Calculated properties

ordered Ti2BiSb2.5As0.5 (Amm2), (010) plane strained biaxially by +2.4%
functional: LDA
calculated band gap: 0.00 eV

CdZnCsBO3Cl2 (R3)
functional: HSE06
remark: doubtful: it includes the strain energy of another functional's geometry
energy of mixing from CsZn2BO3Cl2 and CsCd2BO3Cl2 in the R32 structure: -0.855 meV/atom

NiPt5Cu4Ga2 (C2/m), at 12 GPa
functional: r2SCAN
calculated band gap: 0.00 eV

PdMgO3 (P6322)
functional: LDA
remark: doubtful: it includes the strain energy of another functional's geometry
energy of formation: -1.49 eV/atom

SnZn3O (Pm-3m)
functional: r2SCAN
density of states within about 0.2 eV of the Fermi level: 0.320 states/eV per atom

tellurium disulfide (C2), +2.25% shear deformation between [001] and [010]
functional: rVV10
remark: doubtful: it relaxed to a cell whose proportions differ from the given one's by over 8%
calculated band gap: 0.94 eV

SrBiBS4 (C2/m), -1.2% biaxial strain in the (100) plane
functional: DD-r2SCANH
calculated smallest direct gap: 2.996 eV

Heusler AlRu2Nb, uniaxially strained by +1.5% along [111], zero transverse strain
functional: PBEsol
remark: without LO-TO splitting
top optical phonon: 304 cm-1

Nb3B4 (Immm), (100) plane strained biaxially by -0.8%
functional: PBEsol
remark: without LO-TO splitting
top optical phonon: 784 cm-1

L12 Pt3Mn (Pm-3m), (110) plane strained biaxially by +0.8%
functional: WC
net moment: 1.07 μB/atom
experiment: Pt3Mn (Pm-3m): net moment 1.01 μB/atom (give or take 0.08, on a bulk sample)

Pt2IrTi (P4/mmm)
functional: r2SCAN
volume: 14.7 Å³/atom

Zn2MnBa2Sb2O2 (I4/mmm)
functional: r2SCAN
energy of formation: -1.44 eV/atom

TaNa2FrO4 (I-42m)
functional: HSE06
remark: without LO-TO splitting
top optical phonon: 846 cm-1

copper diselenide (P63/mmc)
functional: PBEsol
calculated band gap: 0.00 eV
experiment: CuSe2 (phase not stated): band gap 0 eV (a metal, no gap)

ordered Mg0.5Zn0.5O (P4/mmm), -1% uniaxial strain parallel to [110]
functional: PBEsol+D3(BJ)
volume: 9.3 Å³/atom

cesium nitrate (Pmmn)
functional: r2SCAN
lattice constant a: 5.590 Å
lattice constant b: 6.173 Å
lattice constant c: 5.087 Å
density: 3.688 g/cm³
mean distance to the nearest neighbour: 1.638 Å
mean distance from N to its 3 nearest neighbours: 1.255 Å
experiment: CsNO3 (hexagonal, P31): density 3.69 g/cm³

calcium magnesium nitride (P-3m1), uniaxially strained by -2.25% along [0001], zero transverse strain
functional: r2SCAN
mean distance to the nearest neighbour: 2.205 Å
shortest distance from N to its first shell of neighbours: 2.112 Å
longest distance from N to its first shell of neighbours: 2.209 Å

ordered Mg0.5Cd0.5Te (P4/mmm)
functional: LDA (VWN)
density of states within about 0.2 eV of the Fermi level: 0.369 states/eV per atom
mean Fermi velocity: 4.046 10⁵ m/s

CoPtO2 delafossite, (0001) in-plane biaxial strain of +2.4%, no out-of-plane cell relaxation
functional: PET-MAD-S 1.6 (machine-learned potential)
lowest optical phonon at the zone centre (negative if imaginary): 151.5 cm⁻¹

ScNbSi (P4/nmm)
functional: MACE-MPA-0 (machine-learned potential)
volume: 18.4 Å³/atom

strontium hafnate (C2/m)
functional: PBEsol
remark: doubtful: two programs disagree under PBEsol
energy of formation: -3.31 eV/atom
experiment: SrHfO3 (monoclinic): formation enthalpy -1783.6 kJ/mol (298 K)

ordered Mg0.2Cd0.8Se0.4Te0.6 (I-4m2)
functional: WC
energy of formation: -0.50 eV/atom

Cu2Sb-type MnAlGe (P4/nmm), at 5 GPa
functional: HSE06
remark: doubtful
lowest optical phonon at the zone centre (negative if imaginary): 119.2 cm⁻¹

Mg2SiO4 (P-3m1)
functional: r2SCANh
calculated smallest direct gap: 6.513 eV
experiment: Mg2SiO4 (forsterite, Pnma): band gap 8.4 eV (single crystal)

ordered PbZnSe1.5Te0.5 (Cm)
functional: r2SCAN
remark: without LO-TO splitting
top optical phonon: 204 cm-1

TiHf2Se3S3 (P1), pressurized to 6 GPa
functional: r2SCAN+D3(BJ)
lattice constant a: 6.116 Å
lattice constant b: 6.125 Å
lattice constant c: 6.609 Å
density: 6.729 g/cm³
mean distance to the nearest neighbour: 2.475 Å
shortest distance from Se to its first shell of neighbours: 2.533 Å

Sc2SeTe2 (R-3m)
functional: rVV10
lowest optical phonon at the zone centre (negative if imaginary): 51.28 cm⁻¹

GaAg3Ba2 (Pmm2)
functional: PET-OMat-S (machine-learned potential)
lowest optical phonon at the zone centre (negative if imaginary): 56.10 cm⁻¹

Ga4In2NP4As (P1), (100) plane strained biaxially by +1%
functional: PET-OMAD-S+D3(BJ) (machine-learned potential)
volume: 20.0 Å³/atom

Zn2Cd3MgSe6 (P3m1), (11-20) in-plane biaxial strain of +2.4%, no out-of-plane cell relaxation
functional: r2SCAN
energy relative to the unstrained cell: 11.36 meV/atom
mean in-plane stress, positive in tension: 2.734 GPa

AgCs2Sb (Cmcm)
functional: PBEsol
hole mass (harmonic mean over directions): 1.208 m_e
shear modulus (Hill average): 5.83 GPa
Young's modulus (Hill average): 15.51 GPa
highest zone-centre vibration of the computed cell: 191.9 cm⁻¹
Poisson's ratio (Hill average): 0.330
longitudinal speed of sound in a polycrystal: 2.118 km/s

CsO2F2 (C2/m), with the lattice vectors of RbO2F2
functional: HSE06
calculated band gap: 0.00 eV